## HfPdAl (No. 216)
GGA-PBEsol results
density of states within about 0.2 eV of the Fermi level: 1.783 states/eV per atom
mean Fermi velocity: 1.521 10⁵ m/s

## PtPdNi2Ge4 (Pm)
GGA-PBEsol results
volume: 14.7 Å³ per atom

## HfZr2TiO8 (P2), P2 order with 75% unlike pairs
r²SCAN results
volume: 13.5 Å³ per atom

## YSc$_4$AlN$_6$ (No. 99), +1% biaxial strain in the (001) plane
MACE-MPA-0 (machine-learned potential) results
volume: 11.9 Å³ per atom

## Ba2TiSnO6 (P4/mmm), +2% uniaxial strain along [001]
MACE-MPA-0 (machine-learned potential) results
energy relative to the unstrained cell: 3.271 meV/atom
uniaxial stress, positive in tension: 3.702 GPa

## Al$_8$P$_7$As (No. 160), -0.75% biaxial strain in the (0001) plane
PET-OMAD-S (machine-learned potential) results
volume: 20.5 Å³ per atom

## Cd$_8$Se$_7$Te (No. 12)
r²SCAN results
formation energy: -0.60 eV per atom

## double perovskite Ba$_2$ZnOsO$_6$
r²SCAN results
remark: doubtful: it includes the strain energy of another functional's geometry
formation energy: -2.15 eV per atom

## Ga2NP (Cm)
GGA-PBEsol results
formation energy: -0.28 eV per atom

## PtSTe (No. 187)
LDA results
density of states within about 0.2 eV of the Fermi level: 0.568 states/eV per atom

## Sr2TiMoO6 (P4/mmm)
MACE-MPA-0 (machine-learned potential) results
shear modulus (Hill average): 79.72 GPa
Young's modulus (Hill average): 206.0 GPa
elastic constant C11: 277.0 GPa
elastic constant C12: 111.8 GPa
elastic constant C13: 103.8 GPa
elastic constant C33: 293.5 GPa

## MnFeSSe, sheet
WC results
remark: doubtful
density of states within about 0.2 eV of the Fermi level: 0.492 states/eV per atom
spin polarisation near the Fermi level: -8.04 %
largest spin moment on one atom: 2.419 μB

## In$_4$Al$_2$P$_3$Sb$_3$ (No. 8), +1.5% biaxial strain in the (001) plane
GGA-PBEsol results
longest distance from In to its first shell of neighbours: 2.823 Å
strain normal to the (001) plane: -0.983 %

## C11b WSi$_2$
rSCAN results
density of states within about 0.2 eV of the Fermi level: 0.078 states/eV per atom

## CuZn$_3$O$_4$ (No. 12), -0.5% biaxial strain in the (001) plane
LDA results
calculated band gap: 0.00 eV

## KRuO4 (I41/a), +4.5% biaxial strain in the (110) plane
GGA-PBEsol results
lattice constant c: 13.14 Å
density: 3.217 g/cm³
mean distance to the nearest neighbour: 1.902 Å
shortest distance from Ru to its first shell of neighbours: 1.730 Å
longest distance from Ru to its first shell of neighbours: 1.730 Å
strain normal to the (110) plane: -3.104 %
experimental value: unstrained KRuO4 (I41/a): a = 5.611, c = 12.959 Å (280 K, neutron powder diffraction), density = 3.32 g/cm³

## Al$_7$P$_4$As$_3$ (No. 8)
GGA-PBEsol results
volume: 21.5 Å³ per atom

## SnCdSi$_2$O$_6$ (No. 15)
GGA-PBEsol results
remark: without LO-TO splitting
highest zone-center phonon frequency: 993 cm⁻¹

## Li$_2$Pd$_3$SeO$_8$ (No. 166)
SevenNet-l3i5 (machine-learned potential) results
formation energy: -0.76 eV per atom

## 2H-WSe$_2$, +3% biaxial strain in the (0001) plane
r²SCAN+rVV10 results
remark: without LO-TO splitting
highest zone-center phonon frequency: 301 cm⁻¹
experimental value: unstrained WSe2 (P63/mmc): highest zone-centre phonon = 310 cm⁻¹ (resonant Raman scattering)

## CoNiCu (No. 107), +2% biaxial strain in the (100) plane
GGA-PBEsol results
remark: doubtful
energy relative to the unstrained cell: 10.09 meV/atom

## Mo$_4$Se$_4$TeS$_3$ (No. 8)
LDA results
remark: doubtful
mean electron effective mass: 0.58 electron masses

## BaAlSiH (No. 156)
PET-OMAD-S+D3(BJ) (machine-learned potential) results
volume: 19.5 Å³ per atom

## Hf2S2SeTe (P3m1), +2.4% biaxial strain in the (0001) plane
PBE+D3(BJ) results
lattice constant a: 3.690 Å
lattice constant c: 12.53 Å
density: 7.056 g/cm³
mean distance to the nearest neighbour: 2.651 Å
shortest distance from S to its first shell of neighbours: 2.539 Å
longest distance from S to its first shell of neighbours: 2.587 Å